Computed values

crystal  symmetry  functional  V/N [Å3/atom]  expt.
CoCuAl5  Cm, #8  r2SCAN meta-GGA  14  -
baddeleyite-type TiO2  P21/c  PET-OMat-S (machine-learned potential)  10  volume 8.68 Å³/atom (diffraction)
InVO4  Cmmm  GGA-PBEsol  11  InVO4 (Cmcm): volume 13.53 Å³/atom (diffraction)
ordered Ta1.5Nb0.5O5  Pm, #6  GGA-PBEsol  14  -